Calculated properties

r²SCAN predicts that LaPt4Hg in F-43m, #216 has a net moment of 0.0 μB/atom.
r²SCANh predicts that Y16PdGa15O48 in P-1, #2 (remark: the magnetic order is undecided) has a net moment of 0.0 μB/atom.
r²SCAN+rVV10 gives RbClO4 in P6222, #180 a net moment of 0.0 μB/atom.
r²SCAN predicts that NaLi2Hg2Zn7In3S15 in Cm, #8 has a net moment of 0.0 μB/atom.
r²SCAN+U predicts that Ni12FeO13 in I4/m has a net moment of 0.0 μB/atom.
r²SCAN predicts that Sr8Hf3Ge5O24 in P4/m has a net moment of 0.0 μB/atom.
r²SCAN predicts that quaternary Heusler MnFeCoSi has a net moment of 1.0 μB/atom. When it is measured, the saturation moment per atom is 0.925 μB (quaternary Heusler, Y-type (LiMgPdSn)).
r²SCAN gives NiTi8O18 in C2/m, #12 a net moment of 0.0 μB/atom.
r²SCAN+rVV10 gives La4Sb3Te in Pmmm, #47 a net moment of 0.0 μB/atom.
r²SCAN+rVV10 predicts that Ca2ScSbN4 in P2/c, #13 has a net moment of 0.0 μB/atom.
r²SCAN gives Ta2MnCo3 in P63/mmc, #194 a net moment of 0.0 μB/atom.
r²SCAN+U predicts that LiFeAs2O7 in C2, #5 has a net moment of 0.0 μB/atom.
LDA gives Co2Pt5B2 in P-3m1, #164 (remark: the magnetic order is undecided) a net moment of 0.0 μB/atom.
r²SCAN+rVV10 gives AgAl(AsO4)F in C2/c, #15 a net moment of 0.0 μB/atom.
r²SCAN predicts that half-Heusler ZrIrAs in F-43m, #216 has a net moment of 0.0 μB/atom.
r²SCAN predicts that Ga2Nb5O10 in Amm2, #38 has a net moment of 0.0 μB/atom.
r²SCAN gives TiP2O7 in P63/m, #176 a net moment of 0.0 μB/atom.
r²SCAN gives Mg3Ni4ScTi8O24 in R-3, #148 a net moment of 0.2 μB/atom.
r²SCAN+rVV10 gives KHC2O in P-1, #2 a net moment of 0.0 μB/atom.
r²SCAN+rVV10 predicts that MoHg7P13 in P-3, #147 (remark: the magnetic order is undecided) has a net moment of 0.1 μB/atom.
r²SCAN+rVV10 predicts that InGa3Sb17 in P3m1, #156 has a net moment of 0.0 μB/atom.
HSE06 gives Bi4O7 in P-1 a net moment of 0.0 μB/atom.
r²SCAN gives Ta13S2 in I4/mmm, #139 a net moment of 0.0 μB/atom.
r²SCAN+rVV10 gives Cs2SiF6 in Fm-3m, #225 a net moment of 0.0 μB/atom.
HSEsol gives BiCuW2O8 in P2/c, #13 a net moment of 0.0 μB/atom.
r²SCAN gives LuYBi2 in R-3m, #166 a net moment of 0.0 μB/atom.
r²SCAN gives NaCaAu2As2 in P-3m1 a net moment of 0.0 μB/atom.
r²SCAN predicts that TaBe in Fd-3m, #227 has a net moment of 0.0 μB/atom.
r²SCAN+rVV10 gives Cd6Si2As5Cl5 in C2, #5 a net moment of 0.0 μB/atom.
r²SCAN gives Sc3WRe5 in Imma, #74 a net moment of 0.0 μB/atom.
r²SCAN+U+rVV10 predicts that Li2Mo2O7 in P-1, #2 has a net moment of 0.0 μB/atom.
r²SCAN gives LuPa3N4 in Cmmm, #65 a net moment of 0.0 μB/atom.